{"compound": "monoclinic Zr2TiPtSi4", "space_group": "Pm", "system": "(001) biaxial strain, ε = -1%", "method": "PET-MAD-S 1.6 (machine-learned potential)", "volume per atom [Å³ per atom]": 16.7}
{"compound": "tetragonal NaNiVF6", "space_group": "P42nm", "method": "PBE+U", "a-axis lattice constant [Å]": 4.863, "unit cell dimension c [Å]": 9.577}
{"compound": "monoclinic Mg2GeSiN4", "space_group": "Pc", "system": "+1.5% axial strain along [001] at fixed cross-section", "method": "SevenNet-l3i5 (machine-learned potential)", "strain energy [meV/atom]": 2.190, "uniaxial stress (tension positive) [GPa]": 4.041}
{"compound": "YAlAs2", "space_group": "P4/mmm", "method": "LDA", "C33 [GPa]": 166.2, "C44 [GPa]": 21.74, "ν (Hill average)": 0.280, "longitudinal wave velocity of the polycrystalline aggregate [km s⁻¹]": 5.172, "transverse acoustic velocity v_T in polycrystalline form [km s⁻¹]": 2.860, "elastic Debye temperature θ_D [K]": 341.4}
{"compound": "orthorhombic IrPtGeSi", "space_group": "Pmn21", "method": "r²SCAN", "electronic DOS in a window of about ±0.2 eV centered on the Fermi energy [states/eV per atom]": 0.128}
{"compound": "triclinic SnGeSeS3", "space_group": "P1", "system": "under uniaxial strain of -1.5% in the [001] direction", "method": "GW (G0W0@PBE)", "calculated min. direct gap [eV]": 2.879}
{"compound": "cubic CuMg", "space_group": "Pm-3m", "system": "shear strain of +0.75% between the [001] and [110] directions", "method": "r²SCAN", "electronic DOS in a window of about ±0.2 eV centered on the Fermi energy [states/eV per atom]": 0.276, "mean carrier speed at the Fermi energy [10⁵ m/s]": 12.05, "strain energy [meV/atom]": 0.144, "shearing stress [GPa]": 0.454}
{"compound": "nitratine (sodium nitrate)", "space_group": "R-3c", "method": "mBJ", "calculated bandgap energy [eV]": 5.39}
{"compound": "monoclinic Ga2B2AsPSb2", "space_group": "Pm", "method": "LDA", "remark": "doubtful: it includes the strain energy of another functional's geometry", "formation energy per atom [eV/atom]": 0.19}
{"compound": "tungsten dioxide (WO2)", "system": "two-dimensional (2D) nanosheet", "method": "LDA", "electron affinity χ [eV]": 5.15}
{"compound": "cubic iron platinum (FePt)", "space_group": "Pm-3m", "method": "PET-OMat-S (machine-learned potential)", "remark": "not the ground state", "volume per atom [Å³ per atom]": 14.2, "expt.": "FePt (P4/mmm): volume 13.70 Å³/atom (diffraction)"}
{"compound": "trigonal GeSiO4", "space_group": "P-3m1", "system": "at the lattice parameters of SnSiO4", "method": "GGA-PBE", "mean NN distance [Å]": 1.746, "average of the 4 shortest interatomic distances from the Ge site [Å]": 1.808}
{"compound": "NaNbO3", "space_group": "Pm", "method": "GW (G0W0@PBE)", "calculated min. direct gap [eV]": 4.312, "expt.": "NaNbO3 (Pbcm): smallest direct gap 4.45 eV (295 K, spectroscopic ellipsometry)"}
{"compound": "monoclinic Re2SeTe3", "space_group": "P21/m", "method": "LDA (VWN)", "electronic DOS in a window of about ±0.4 eV centered on the Fermi energy [states/eV per atom]": 0.534}
{"compound": "orthorhombic Hg2ZnTe3", "space_group": "Imm2", "method": "r²SCAN", "volume per atom [Å³ per atom]": 33.0}
{"compound": "trigonal GeSiCSn", "space_group": "P3m1", "system": "(0001) biaxial strain, ε = +2.4%", "method": "HSE", "remark": "doubtful: the step to a band edge, which was taken from another method's bands, may not hold here", "calculated bandgap energy [eV]": 0.00}
{"compound": "TaMoC2", "space_group": "P-3m1", "method": "SevenNet-l3i5 (machine-learned potential)", "bulk modulus K [GPa]": 262}
{"compound": "NiPt2", "space_group": "Fm-3m", "method": "GGA-PBEsol", "electronic DOS in a window of about ±0.2 eV centered on the Fermi energy [states/eV per atom]": 1.364, "mean carrier speed at the Fermi energy [10⁵ m/s]": 2.225, "spin polarization near the Fermi level [%]": -31.81, "largest local magnetic moment (spin contribution) [μ_B]": 0.817}
{"compound": "AgCuCl2", "space_group": "P3m1", "method": "GFN1-xTB (tight binding)", "bulk modulus K [GPa]": 48}
{"compound": "monoclinic Ir3Rh", "space_group": "C2/m", "method": "r²SCAN", "electronic DOS in a window of about ±0.2 eV centered on the Fermi energy [states/eV per atom]": 0.922}
{"compound": "tetragonal In2GaP3", "space_group": "I-4m2", "system": "at the lattice parameters of In2GaAs3", "method": "GGA-PBEsol", "mean NN distance [Å]": 2.556, "average of the 4 shortest interatomic distances from the P site [Å]": 2.578}
{"compound": "V6AuSi", "space_group": "Pm-3", "method": "GGA-PBE", "electronic DOS in a window of about ±0.2 eV centered on the Fermi energy [states/eV per atom]": 1.535, "spin polarization near the Fermi level [%]": -1.24, "largest local magnetic moment (spin contribution) [μ_B]": 0.276}
{"compound": "monoclinic WMo7Ir5Pt3", "space_group": "Pm", "method": "GGA-PBEsol", "electronic DOS in a window of about ±0.4 eV centered on the Fermi energy [states/eV per atom]": 0.587}
{"compound": "PbLaScO4", "space_group": "I4mm", "system": "+3% uniaxial strain along [001], other dimensions held", "method": "GGA-PBEsol", "direction-averaged hole mass m_h (harmonic mean) [m_e]": 0.781, "strain energy [meV/atom]": 4.584, "uniaxial stress (tension positive) [GPa]": 3.472}
{"compound": "orthorhombic bismuth cobaltite (BiCoO3)", "space_group": "Pnma", "method": "r²SCAN", "net magnetic moment μ [μB per atom]": 0.00}
{"compound": "hcp Cd", "space_group": "P63/mmc", "system": "-4.5% biaxial strain in the (0001) plane", "method": "GGA-PBEsol", "remark": "without LO-TO splitting", "maximum zone-center phonon frequency (no LO-TO splitting) [cm^-1]": 93}
{"compound": "monoclinic HfGeSi2O8", "space_group": "Pm", "system": "(010) biaxial strain, ε = -1.5%", "method": "PET-OMAD-S (machine-learned potential)", "volume per atom [Å³ per atom]": 9.1}
{"compound": "monoclinic Ge2STe", "space_group": "Cm", "method": "WC", "electron effective mass [m_e]": 0.16}
{"compound": "rhombohedral magnesium metatitanate (MgTiO3)", "space_group": "R3m", "method": "GGA-PBEsol", "volume per atom [Å³ per atom]": 11.6, "expt.": "MgTiO3 (R-3): volume 10.25 Å³/atom (diffraction)"}
{"compound": "tetragonal Ba2TiRuO6", "space_group": "P4/mmm", "system": "(100) biaxial strain, ε = +1%", "method": "GGA-PBE", "volume per atom [Å³ per atom]": 13.3}
{"compound": "orthorhombic Ta2AsP", "space_group": "Imm2", "system": "(100) biaxial strain, ε = -0.8%", "method": "GGA-PBEsol", "strain energy [meV/atom]": 2.209, "average in-plane stress (tensile positive) [GPa]": -2.694}
{"compound": "cubic sodium disulfide (NaS)", "space_group": "F-43m", "method": "PBE+D3(BJ)", "total density of states (TDOS) at E_F [states/eV per atom]": 3.657, "mean carrier speed at the Fermi energy [10⁵ m/s]": 1.201, "energy difference ΔE with respect to the P-62m phase [meV/atom]": 832.8}